CH3N5OZn (Pbcm): theory against experiment

Volume
- lab: 9.96 Å³/atom (293 K, diffraction)
- calculated, r2SCAN+rVV10: 9.57 Å³/atom